Within DFT (LDA), AuZn2Al6 [P-62m] is found to have a volume of 16.0 Å3/atom.
NaZrAsO5 [C2/c] was studied in DFT-r2SCAN, where its computed smallest direct gap equals 3.856 eV.
Within rVV10, Zr3Se2 [I4/mmm] is found to have a formation energy of -1.01 eV per atom.
Within r2SCAN+rVV10, ScIn2N3 [P-3m1] (-0.75% biaxial strain in the (0001) plane) is found to have a computed E_gap of 1.68 eV.
Within DFT-r2SCAN, ordered LaAl0.25Ga0.75 [Cm] (+2% biaxial strain in the (001) plane) is found to have an average DOS within approximately ±0.2 eV of the Fermi level of 0.864 states/eV per atom, a strain energy of 5.780 meV atom⁻¹ and a mean in-plane stress (negative in compression) of 1.568 GPa.
Within r2SCAN+rVV10, MoNiGa [I4mm] is found to have a formation energy of -0.15 eV per atom.
TiZnAl [Immm] was studied in DFT-r2SCAN, where its average DOS within approximately ±0.2 eV of the Fermi level equals 0.358 states/eV per atom, its Drude plasma energy ħω_p averaged over directions equals 2.487 eV and its directionally averaged resistivity–mean free path product equals 29.21 10⁻¹⁶ Ω m².
RbF2 [I4/mmm] was studied in LDA (VWN), where its average DOS within approximately ±0.2 eV of the Fermi level equals 1.364 states/eV per atom and its average vF equals 1.273 10⁵ m/s.
Within DFT (LDA), Ba2CaNbO6 [C2/m] (-4.5% uniaxial strain along [100]) is found to have an average DOS within approximately ±0.2 eV of the Fermi level of 0.951 states/eV per atom.
When RuAl (Pm-3m) is measured, the volume is 13.39 Å³/atom (diffraction). Within MACE-MPA-0 (machine-learned potential), RuAl [P2/m] is found to have a volume of 13.9 Å3/atom.
Within DFT-r2SCAN, CaMg2P2O8 [P-3] (on the lattice of SrMg2P2O8) is found to have a total (electronic + ionic) dielectric constant of 7.0.
Within DFT-PBEsol, TiSn3S8 [R-3m] is found to have an elastic Debye temperature θD of 292.2 K.
Sn2CrMoS8 [P3m1] was studied in rVV10 (remark: not the ground state; doubtful: differences from other cells or methods may come from unequal k-meshes, smearings or other settings; without LO-TO splitting), where its highest phonon wavenumber at q = 0 (without LO–TO splitting) equals 388 cm⁻¹.
Within DFT-PBEsol, LaAg3Al [Cm] is found to have an average DOS within approximately ±0.2 eV of the Fermi level of 0.501 states/eV per atom, a shear modulus (VRH average) of 14.52 GPa, a Young's modulus (Voigt–Reuss–Hill average) of 40.94 GPa, a Drude plasma energy ħω_p averaged over directions of 4.172 eV, a directionally averaged resistivity–mean free path product of 15.88 10⁻¹⁶ Ω m² and a Poisson's ratio (Hill) of 0.409.
Experiment gives CdBr2 (R-3m) an optical gap of 4.96 eV (lowest exciton absorption band). CdBr2 [P3m1] was studied in MS2, where its computed smallest direct gap equals 3.454 eV.
Within HSE12s, LaMo2Si2C [P4/mmm] is found to have a volume of 16.1 Å3/atom.
ordered HgSnAs1.5Sb0.5 [C2] was studied in DFT-r2SCAN, where its formation energy equals -0.03 eV per atom.
Within PET-OMat-S (machine-learned potential), Pb4S6SeTe [R3m] is found to have a formation energy of -0.14 eV per atom.
Within DFT-HSE06, Zn4Hg2Se4TeS [Cm] is found to have a conduction-band effective mass of 0.10 m0.
Ta2NbGa2 [P4/mbm] was studied in DFT-HSE06, where its average DOS within approximately ±0.2 eV of the Fermi level equals 0.255 states/eV per atom.
TiNi3In2 [P4/mmm] was studied in DFT-PBEsol, where its average DOS within approximately ±0.2 eV of the Fermi level equals 0.382 states/eV per atom, its shear modulus (VRH average) equals 56.33 GPa, its Young's modulus (Voigt–Reuss–Hill average) equals 149.8 GPa, its elastic modulus C11 equals 198.1 GPa, its elastic modulus C12 equals 139.7 GPa and its elastic modulus C13 equals 109.6 GPa.
Within DFT-HSE06, SrAgAuGe2 [I-4m2] (remark: without LO-TO splitting) is found to have a highest phonon wavenumber at q = 0 (without LO–TO splitting) of 223 cm⁻¹.
Within DFT-PBEsol, Li4SrSb2 [R-3m] is found to have a conduction-band effective mass of 0.35 m0.
BeScAlSe4 [I-4] was studied in DFT-PBEsol, where its total (electronic + ionic) dielectric constant equals 9.6.